DFT results

We ran PET-OMAD-S (machine-learned potential) on Al3PAsSb (Imm2) and found that its bulk modulus K is 65 GPa.
We ran DFT (PBEsol) on tetragonal Cu2BaS2 and found that its lowest Γ-point phonon frequency excluding acoustic modes (imaginary reported as negative) is 76.68 cm-1, its direction-averaged lattice contribution to the thermal conductivity at 300 K is 1.845 W/mK, its lattice thermal conductivity κ⊥ (normal to c) at 300 K is 1.984 W/mK, its phonon thermal conductivity along the c-axis at 300 K is 1.569 W/mK and its Tr(κL)/3 at 300 K with zero isotopic mass variance is 1.852 W/mK. In the lab, it shows a thermal conductivity of 0.6 W/(m K) (polycrystal, 295 K, total thermal conductivity).
We ran DFT (PBEsol) on HfSiC2 (R3m) ([0001] axis strained uniaxially by +2%) (remark: doubtful) and found that its hole eff. mass (directional harmonic avg.) is 1.153 m_0.
We ran DFT (PBEsol) on ZnKAs (P-6m2) and found that its atomic volume is 26.0 Å³ per atom. When ZnKAs (P63/mmc) is measured, the volume is 26.43 Å³/atom (diffraction).
When ZB GaAs (at 3 gigapascals) is calculated with DFT (PBEsol), the calculated band gap is 0.67 eV. Measurements on GaAs (zincblende, F-43m) at ambient pressure find a band gap of 1.4 eV.
When Al4Ag (I4/m) (constrained to the CuAl4 lattice) is calculated with DFT (PBEsol), the room-temperature resistivity is 4.8 μΩ-cm.
When ZrTiO4 (I-4m2) is calculated with DFT (PBEsol), the ω_max(Γ) of the simulation cell is 831.0 cm-1.
When rock-salt ZnO (Fm-3m) (at 12 GPa) is calculated with GW (G₀W₀@PBE), the calculated smallest direct gap is 4.053 eV. Experimentally, ZnO (P63mc) at ambient pressure has a band gap of 3.37 eV (300 K).
When zinc blende GaSb (F-43m) (-0.75% equibiaxial strain in (110)) is calculated with DFT (PBEsol), the atomic volume is 28.1 Å³ per atom.
When KSnP (P63mc) is calculated with DFT (PBEsol), the bulk modulus K is 31 GPa.
When Sc4S3N (Pm-3m) is calculated with PET-OMAD-S (machine-learned potential) (remark: doubtful: the cell and its end members may not have kept one structure), the mixing enthalpy with respect to Fm-3m ScS and Fm-3m ScN is 200.3 meV per atom.
We ran WC on beta-AgLi (Pm-3m) (remark: doubtful) and found that its average Fermi velocity is 8.984 10⁵ m/s.